DFT results

Within PBE, Sr4S3O (Pm-3m) is found to have an average volume per atom of 25.8 A^3/atom.
cubic AlP (-1.5% isotropic strain within the (001) plane) was studied in PBE, where its average volume per atom equals 20.6 A^3/atom.
Experiment gives unstrained ZnS (P63mc) a volume of 19.81 Å³/atom (diffraction). wurtzite ZnS (+1.5% isotropic strain within the (0001) plane) was studied in PBEsol, where its average volume per atom equals 19.6 A^3/atom.
Within r²SCAN, TiMoC (P3m1) is found to have an average volume per atom of 12.5 A^3/atom.